Rb2WClI2Br3 (Fmm2); GGA-PBEsol; V/N: 33.1 Å3/atom
FeSi (P21/c); r²SCAN; V/N: 10.8 Å3/atom
Ti5C2N3 (Immm), +1.5% biaxial strain in the (001) plane; HSE06; V/N: 9.8 Å3/atom
In2Au2Al3Sb7 (R3m); r²SCAN; V/N: 30.8 Å3/atom
barium titanate (Pm-3m), external pressure of 12 GPa; GGA-PBEsol; V/N: 11.8 Å3/atom [experimental value: BaTiO3 (Pm-3m) at ambient pressure: volume 12.87 Å³/atom (diffraction)]
Ni6CuGe (P-6m2), +2% uniaxial strain along [1-100]; GGA-PBEsol; V/N: 10.9 Å3/atom
Hg5ZnSTe5 (P3m1); GGA-PBEsol; V/N: 31.8 Å3/atom
Mn3Sn (Fm-3m); r2SCAN+rVV10 (remark: not the ground state); V/N: 16.0 Å3/atom [experimental value: Mn3Sn (P63/mmc): volume 15.77 Å³/atom (diffraction)]